DFT results

Within DFT-PBEsol, Hf2N3Ru (space group I4/mmm) is found to have an atomic volume of 11.0 Å³ per atom.

Within hybrid DFT (HSE06), ordered SiTe1.5S0.5 (space group C2) (remark: doubtful: it includes the strain energy of another functional's geometry) is found to have a formation energy referenced to the I-42d phases of SiS2 and SiTe2 of 25.88 meV atom⁻¹.

Within OFR2, tetragonal GeO2 is found to have a computed energy gap of 1.65 eV. When it is measured, the band gap is 4.68 eV (rutile, 10 K, optical absorption).

Within hybrid DFT (HSE06), Mg2CdHgSe4 (space group I-4) (remark: without LO-TO splitting) is found to have a highest Γ-point phonon frequency of 287 cm⁻¹.